Calculated properties

Cd2HgMgSe4 [#25], in the Cd2HgMgS4 lattice by HSE06 => computed smallest direct gap 1.709 eV
GaAsO4 [#82] by LDA => computed smallest direct gap 4.130 eV
Ga4Al2P3As3 [#115], +1.5% uniaxial deformation along [100] by DD-RSH-CAM => computed smallest direct gap 1.997 eV
Y2In2AlN5 [#166], under +1.5% shear between [0001] and [11-20] by HSE06 => computed smallest direct gap 2.610 eV
Pb3SnS4 [R-3m] by TPSSh => computed smallest direct gap 0.501 eV
Rb2MgCdF6 [Fm-3m], +2.25% biaxial strain in the (001) plane by HSEsol => computed smallest direct gap 7.008 eV
Mg2BeP2 [#156] by HSE06 => computed smallest direct gap 2.787 eV
AuAlI4 [#82] by LDA (VWN) => computed smallest direct gap 2.184 eV
ScAlO3 [#31], in the GaAlO3 lattice by r²SCAN => computed smallest direct gap 3.990 eV
α-Al4SiC4 by HSE06 => computed smallest direct gap 2.669 eV [expt.: smallest direct gap 3.2 eV (hexagonal wurtzite-type Al4SiC4, phase modulated spectroscopic ellipsometry)]
rutile SnO2 [#136], ε_biax = +2% in the (100) plane by r²SCAN => computed smallest direct gap 1.511 eV [expt.: unstrained SnO2 (P42/mnm): optical gap 3.63 eV (powder, diffuse reflectance)]
W2S3Te [#156], -2% uniaxial deformation along [11-20] by r²SCAN+rVV10 => computed smallest direct gap 1.170 eV
Al5AsSb4 [#160], ε_biax = -2.4% in the (0001) plane by HSE03 => computed smallest direct gap 1.026 eV
Al5P2As2Sb [#160] by LDA => computed smallest direct gap 0.805 eV
Ca2AsH [#164] by HSE06 => computed smallest direct gap 1.520 eV
CaMgPH [#166], ε_biax = -1% in the (11-20) plane by PBEsol+D3(BJ) => computed smallest direct gap 2.206 eV
HfRuIrAl [#216] by r²SCAN+rVV10 => computed smallest direct gap 0.256 eV
MgHgZn2Se4 [#160], in the MgHgZn2S4 lattice by HSE06 => computed smallest direct gap 1.685 eV
chalcopyrite BeSiN2, +2% biaxial strain in (110), no Poisson relaxation by r²SCANh => computed smallest direct gap 4.932 eV
MgCdHg2S4 [I-42m], on the lattice of MgCdHg2Se4 by HSE06 => computed smallest direct gap 1.366 eV
YScGe2O7 [#5] by GW (G₀W₀@r²SCAN) => computed smallest direct gap 6.572 eV
SrO [#194] by r²SCAN+SOC => computed smallest direct gap 3.033 eV [expt.: SrO (NaCl type, Fm-3m): smallest direct gap 5.79 eV (single crystal, 2 K, direct gap at X point)]
In2Ga3As4Sb [#160] by PBE0 => computed smallest direct gap 0.705 eV
Ag2In2SeS3 [C2], +1% biaxial strain in the (001) plane by HSE12 => computed smallest direct gap 1.719 eV, energy relative to the unstrained cell 1.024 meV/atom, mean in-plane stress, positive in tension 0.643 GPa
ZnCd3S3Se [#156], at 1 GPa by HSE06 => computed smallest direct gap 1.750 eV
LiH2N [#8] by LDA => computed smallest direct gap 2.595 eV
α-As2Te3 [#12] by HSE12 => computed smallest direct gap 1.003 eV [expt.: band gap 1.0 eV (298 K)]
BiAsO4 [Pbcn] by HSE06 => computed smallest direct gap 4.329 eV
CaF2 [#225], in the CdF2 lattice by LDA => computed smallest direct gap 7.387 eV [expt.: unstrained CaF2 (Fm-3m): smallest direct gap 12.1 eV (far-UV reflectance)]
Rb3BAs2 [C2/c], at 4.5 GPa by evGW@r²SCAN => computed smallest direct gap 3.238 eV
Zn2Cd3SeS4 [#8] by r²SCAN => computed smallest direct gap 1.687 eV
BaSrGe [#216], in the BaSrSi lattice by HSE06 => computed smallest direct gap 0.561 eV